Computed values

r²SCAN+rVV10 predicts that a 2D slab of Mo1 S2 (bilayer, 180° twist, S on top of S) has an ionization potential of 5.88 eV.
DFT (PBE) predicts that wurtzite GaN (P63mc) has a mean electron effective mass of 0.16 electron masses. Experimentally, it has an electron mass of 0.2 m_e (wurtzite, at band edge).
PET-MAD-S 1.6 (machine-learned potential) predicts that ordered In0.5Ga0.5BPSb (#156) (superlattice with 3/3 periodicity) has a volume of 20.4 Å³ per atom.
PET-OMat-S (machine-learned potential) gives Co4 Sn2 Ti1 V1 (#123) (superlattice with 1/1 periodicity) a bulk modulus of 166 GPa.
DFT (PBEsol) predicts that HfZrCN (Pm) (2 + 2 superlattice) has a calculated band gap of 0.00 eV.
RPBE predicts that B2 Fe1 Mn1 (#31) has a net magnetic moment of 0.80 μB per atom. Experimentally, B2 Fe1 Mn1 (alloy, Pnma) has a saturation moment per atom of 0.6816 μB (magnetometry).
r2SCAN meta-GGA predicts that CaMg2Bi2 (P-3m1) has a formation energy of -0.70 eV per atom.
r2SCAN meta-GGA gives ordered Cs0.25K0.25Na0.5Au (#47) (superlattice with 1/1 periodicity) a volume of 27.4 Å³ per atom.
HSE06@PBE gives a sheet of BiSbTe3 (two layers, turned 180°, Te over a deeper Te) a calculated smallest direct gap of 0.815 eV.
SevenNet-0 (machine-learned potential) predicts that ordered In0.5Ga0.25Al0.25As0.5P0.5 (#25) (superlattice with 1/1 periodicity) has a volume of 24.8 Å³ per atom.
r²SCAN+D3(BJ) gives a sheet of InGaO2 (two layers, turned 180°, O over a hollow) (remark: doubtful: the smearing may have much effect on the result) an electron affinity of 7.43 eV.
r²SCAN+SOC predicts that As2 Mg3 P2 Sb2 (#35) (superlattice with 1/1 periodicity) has a density of states within about 0.4 eV of the Fermi level of 0.224 states/eV per atom.
PET-OMAD-S (machine-learned potential) predicts that ordered TaNbCTe0.5S0.5 (#25) (superlattice with 1/1 periodicity) has a volume of 14.6 Å³ per atom.
PET-OMAD-S (machine-learned potential) predicts that Ti2Mo2CN (Imm2) has a formation energy of -0.74 eV per atom.
rev-vdW-DF2 gives a 2D slab of Cd1 Cl2 (bilayer, 180° twist, Cl on top of Cl) a binding energy of the two layers of 0.113 J/m².
DFT (PBE) gives Rb2SnCdI6 (P4/m) a formation energy of -1.05 eV per atom.
DFT-LDA predicts that a sheet of ZrS2 (two layers, turned 180°, S over a deeper S) has a calculated smallest direct gap of 1.497 eV.
PBE+D3 predicts that a 2D slab of Bi1 Sb1 Se1 Te2 (bilayer, 180° twist, Te on top of Sb) (remark: doubtful) has an ionization potential of 4.89 eV.
PBE+D3(BJ) predicts that a 2D slab of Mo1 Se1 Te1 (parallel bilayer, Te-on-Se stacking) (remark: doubtful) has an electron affinity of 4.69 eV.
GFN1-xTB (tight binding) gives ordered Al0.5Ga0.5P0.5As0.25Sb0.25 (#5) (superlattice with 1/1 periodicity) a shear modulus (Hill average) of 30.66 GPa, a Young's modulus (Hill average) of 79.90 GPa, a highest zone-centre vibration of the computed cell of 399.4 cm⁻¹, a Poisson's ratio (Hill average) of 0.303, a Vickers hardness (empirical estimate) of 4.630 GPa and a longitudinal speed of sound in a polycrystal of 5.168 km/s.
SevenNet-0 (machine-learned potential) gives ordered Ta0.5Nb0.5N (#164) an elastic constant C44 of 140.0 GPa.
GFN1-xTB (tight binding) predicts that ordered In0.25Ga0.75As (#25) has a volume of 24.3 Å³ per atom.
MACE-MPA-0 (machine-learned potential) gives Sn2ZrRuO6 (R3m) a formation energy of -1.79 eV per atom.
DFT (PBEsol) predicts that H2 Sr1 (#225) has a formation energy of -0.55 eV per atom. In the lab, H2 Sr1 (Pnma) shows a formation enthalpy of -180.1 kJ/mol.